{"compound": "AlBaSi₂", "space_group": "Pnma", "method": "r2SCAN", "nearest-neighbour spacing d(Si–Si) [angstrom]": 2.41, "nearest-neighbour bond length d(Al–Si) [angstrom]": 2.47, "nearest-neighbour bond length d(Ba–Si) [angstrom]": 3.35}
{"compound": "MgMnPd6", "space_group": "I4mm", "method": "r2SCAN", "rigidity modulus [GPa]": 48.7, "modulus of elasticity in tension [GPa]": 132, "Poisson's coefficient ν": 0.35, "calculated density [g/cm³]": 9.90, "K [GPa]": 151, "universal anisotropy index (5G_V/G_R + K_V/K_R − 6)": 1.8}
{"compound": "Zn₂Ru₄ZrGe", "space_group": "P4/mmm", "method": "r2SCAN", "real relative permittivity (n² − k²) at 633 nm": 2.1, "imaginary part of the dielectric constant at a wavelength of 633 nm": 13}
{"compound": "C₂₂H₂₈I₂N₄O₂PtS₂", "space_group": "P1̄", "method": "r2SCAN+rVV10", "m_e* [m_0]": 7.40}
{"compound": "RuNaK₂F₆", "space_group": "P2₁/c", "method": "r2SCAN", "volume per atom [Å^3/atom]": 15}
{"compound": "Tc₂O₃Br₄", "space_group": "C2/m", "method": "r2SCAN+rVV10", "average Tc Bader charge [e]": 2.00, "average O Bader charge [e]": -0.89, "average Br Bader charge [e]": -0.33}
{"compound": "TiNiLa₂O₆", "space_group": "R3̄", "method": "HSE06", "max abs(m) in Ni atomic spheres [μ_B]": 1.71, "experiment": "TiNiLa2O6 (P21/c): ordered moment 2.05 μB (for Ni, 1.5 K, neutron powder diffraction)"}
{"compound": "ZrAg₂SeS₂", "space_group": "C2/m", "method": "r2SCAN", "nearest-neighbour bond length d(Zr–S) [angstrom]": 2.43, "nearest-neighbour bond length d(Ag–S) [angstrom]": 2.48, "nearest-neighbour bond length d(Ag–Se) [angstrom]": 2.57}
{"compound": "VNp₃Rb₃S₈", "space_group": "R3̄m", "method": "r2SCAN+rVV10", "nearest-neighbour bond length d(V–S) [angstrom]": 2.60, "nearest-neighbour bond length d(Np–S) [angstrom]": 2.73, "nearest-neighbour bond length d(Rb–S) [angstrom]": 3.27}
{"compound": "IrMnMoSi", "space_group": "F4̄3m", "method": "r2SCAN with spin–orbit coupling", "orbital moment of Mo for a-axis magnetisation [μ_B]": 0.031, "orbital moment of Mn for a-axis magnetisation [μ_B]": 0.047, "orbital moment of Ir for a-axis magnetisation [μ_B]": -0.020}
{"compound": "Ir₃RuLa₂P₄", "space_group": "P4̄m2", "method": "r2SCAN", "remark": "metallic, and in good metals electrons carry most of the heat", "K/μ": 1.92, "P-wave velocity V_P [km/s]": 5.37, "transverse sound velocity [km/s]": 2.98, "Debye sound velocity v_D [km/s]": 3.32, "Debye characteristic temperature [K]": 384, "κ_L,min [W/m-K]": 0.95}
{"compound": "Ag₂Mg₁₅Sr₂", "space_group": "R3̄m", "method": "r2SCAN", "reflectivity (450 nm) [%]": 78, "reflectivity (550 nm) [%]": 78, "reflectivity (633 nm) [%]": 78, "reflectivity (650 nm) [%]": 78}
{"compound": "Nb₂CaKO₆F", "space_group": "Imma", "method": "r2SCAN", "E_above_hull [meV atom⁻¹]": 13, "energy of cohesion [eV atom⁻¹]": 6.17, "calculated density [g/cm³]": 4.29}
{"compound": "RhCoTi₂", "space_group": "P4/mmm", "method": "r2SCAN", "unscreened Drude plasma energy [eV]": 3.57, "minimum Drude plasma frequency over polarization directions [eV]": 2.51, "energy of the lowest-lying plasmon [eV]": 13.92, "solar absorptance of an opaque sample [%]": 45, "fraction of daylight transmitted by a 10-nm-thick film [%]": 27, "hyperbolic spectral bandwidth Δ(ħω) [eV]": 0.00}
{"compound": "Co₂Hf₂Sc₃", "space_group": "C2/m", "method": "r2SCAN", "largest sphere-integrated spin magnetisation [μ_B]": 0.76}
{"compound": "In₂Ni₄YLa", "space_group": "Pmm2", "method": "r2SCAN", "plasma frequency [eV]": 3.57, "RMS Fermi velocity [×10⁵ m/s]": 4.45, "ρλ [×10⁻¹⁶ Ω m²]": 18.3, "plasma frequency along the direction where it is lowest [eV]": 3.17, "plasma frequency along the direction where it is highest [eV]": 4.06, "electrical resistivity times electron mean free path (ρ·λ) for transport along the best axis [×10⁻¹⁶ Ω m²]": 14.1}